Calculated properties

1. D022 Al3Hf: r2SCAN meta-GGA volume 17.0 Å³ per atom
2. monoclinic Ga3Pd7 [C2/m, #12], -3% equibiaxial strain in (001): PET-OMAD-S (machine-learned potential) volume 14.0 Å³ per atom
3. cubic Lu2O7Si2 [Fd-3m, #227]: MACE-MPA-0 (machine-learned potential) volume 9.9 Å³ per atom [measured: Lu2O7Si2 (C2/m): volume = 12.51 Å³/atom (293 K, diffraction)]
4. ε-GaSe: DFT-LDA volume 23.7 Å³ per atom [measured: volume = 24.14 Å³/atom (diffraction)]
5. antiperovskite CCo3Sn, +2.4% equibiaxial strain in (001): DFT (PBE) volume 11.7 Å³ per atom
6. hexagonal HgS [P63mc, #186], initial structure: P63mc, variant 1: DFT (PBEsol) volume 25.5 Å³ per atom [measured: HgS (F-43m): volume = 25.05 Å³/atom (diffraction)]
7. MnN [I-4m2]: PET-OMat-S (machine-learned potential) volume 10.0 Å³ per atom
8. tetragonal ordered CdS0.5Se0.5 [P4/mmm, #123], +1% equibiaxial strain in (001): DFT (PBEsol) volume 21.4 Å³ per atom
9. CsSnBr2I [Amm2], +2% uniaxial strain along [001]: DFT (PBEsol) volume 41.2 Å³ per atom
10. rhombohedral ordered Ba0.5Sr0.5ZrO3 [R3m, #160]: DFT (PBE) volume 14.9 Å³ per atom
11. orthorhombic Ag3PS4 [Pmn21, #31]: DFT (PBEsol) volume 20.6 Å³ per atom [measured: volume = 21.32 Å³/atom (diffraction)]
12. AgSn2 [Fm-3m]: revPBE volume 27.0 Å³ per atom
13. hexagonal Se3SnSr [P63/mmc, #194]: MACE-MPA-0 (machine-learned potential) volume 29.4 Å³ per atom
14. orthorhombic N2O3Zr3 [Cmc21, #36], +2.25% equibiaxial strain in (001): MACE-MPA-0 (machine-learned potential) volume 15.2 Å³ per atom
15. rutile (O2Ti): DFT-LDA volume 10.1 Å³ per atom [measured: volume = 10.38 Å³/atom (diffraction)]
16. monoclinic ordered In0.5Al0.25Ga0.25P0.75As0.25 [Cm, #8]: PET-OMat-S (machine-learned potential) volume 24.1 Å³ per atom
17. trigonal ordered Cd0.5Zn0.5O [P3m1, #156]: PET-OMat-S+D3(BJ) (machine-learned potential) volume 14.3 Å³ per atom
18. monoclinic BeSTeZn [Cm, #8]: r2SCAN meta-GGA volume 20.8 Å³ per atom
19. trigonal CSi3 [P3m1, #156]: PET-OMAD-S (machine-learned potential) volume 14.5 Å³ per atom
20. orthorhombic F5MnPdRb [Imma, #74]: PBE+U volume 17.1 Å³ per atom
21. Al3BN4 [P3m1]: DFT (PBEsol) volume 9.4 Å³ per atom
22. orthorhombic SiTi [Cmmm, #65]: DFT (PBEsol) volume 14.2 Å³ per atom
23. wurtzite CSi, -0.75% equibiaxial strain in (0001): GFN1-xTB (tight binding) volume 11.2 Å³ per atom [measured: unstrained CSi (P63mc): volume = 10.34 Å³/atom (diffraction)]
24. cubic CdSe [Fm-3m, #225]: PBE+D3 volume 22.7 Å³ per atom [measured: CdSe (P63mc): volume = 28.05 Å³/atom (diffraction)]
25. rhombohedral AlO4ScZn [R3m, #160]: PBEsol+U volume 10.6 Å³ per atom
26. Ga3AlAs4 [Cm], +4.5% uniaxial strain along [001]: PET-OMat-S (machine-learned potential) volume 24.3 Å³ per atom
27. rhombohedral Al2CoCu [R3m, #160], +2% equibiaxial strain in (10-10): DFT (PBE) volume 13.7 Å³ per atom
28. Sn3S2Se4 [P3m1], +0.75% uniaxial strain along [1-100]: r2SCAN+D3(BJ) volume 25.2 Å³ per atom
29. monoclinic ordered In0.25Ga0.25Al0.5N [Cm, #8], -1% equibiaxial strain in (001): SevenNet-0 (machine-learned potential) volume 12.1 Å³ per atom
30. monoclinic NaO2V [C2/m, #12], +1% equibiaxial strain in (001): SevenNet-0 (machine-learned potential) volume 11.2 Å³ per atom
31. hexagonal InNSn2 [P63/mmc, #194]: DFT (PBEsol) volume 20.1 Å³ per atom
32. tetragonal CeGa6Pd [P4/mmm, #123]: MACE-MPA-0 (machine-learned potential) volume 19.3 Å³ per atom